DFT results

tetragonal BaLaS2F (P4/nmm) was studied in PET-MAD-S 1.6 (machine-learned potential), where its energy of formation equals -3.00 eV per atom.
When unstrained InSe (P-6m2) is measured, the band gap is 1.31 eV (4 K, near-band-edge photoluminescence peak). ε-InSe (P-6m2) (+2.4% uniaxial strain along [11-20]) was studied in evGW0@r²SCAN, where its calculated smallest direct gap equals 1.248 eV.
Zr4MoN4 (I4/m) (-0.75% biaxial strain in the (001) plane) was studied in PET-MAD-S 1.6 (machine-learned potential), where its energy relative to the unstrained cell equals 2.385 meV/atom and its mean in-plane stress, positive in tension equals -4.045 GPa.
orthorhombic Li5Ir6Al (Immm) was studied in r2SCAN, where its volume equals 12.1 Å³ per atom.
Within r2SCAN, hexagonal ZrPo (P63/mmc) (remark: without LO-TO splitting) is found to have a top optical phonon of 178 cm⁻¹.
Within PBE+U, hexagonal RbFeZn3F9 (P-6c2) is found to have a lattice constant a of 7.372 Å and a lattice constant c of 11.28 Å.
Within r2SCAN, Rb2LaYO4 (P2/m) is found to have a mean electron mass of 0.63 electron masses.
rhombohedral LuBiC3N6 (R3) was studied in HSE06, where its volume equals 16.4 Å³ per atom.
N (P42/mnm) (at 4 GPa) was studied in HSE06+D3, where its volume equals 14.8 Å³ per atom.
monoclinic MnRuBr6 (C2/m) was studied in vdW-DF2, where its calculated band gap equals 0.00 eV.
orthorhombic selenium monoxide (Ama2) was studied in r²SCAN-L, where its hole mass (harmonic mean over directions) equals 0.676 m_e.
Within optPBE-vdW, trigonal Hf3Si2N (P-3m1) is found to have a density of states within about 0.2 eV of the Fermi level of 0.541 states/eV per atom.
trigonal dititanium carbide (P-3m1) was studied in r²SCAN+D3(BJ)-ATM, where its energy of formation equals -0.75 eV per atom.
tetragonal Hf5Al3 (I4/mcm) was studied in LDA, where its density of states within about 0.4 eV of the Fermi level equals 1.022 states/eV per atom.
Within PBEsol, tetragonal Cs2PdMgBr6 (I4/mmm) is found to have an energy of formation of -1.37 eV per atom.
Within PBEsol, tetragonal Dy2BiO2 (I4/mmm) is found to have a net moment of 1.96 μB per atom.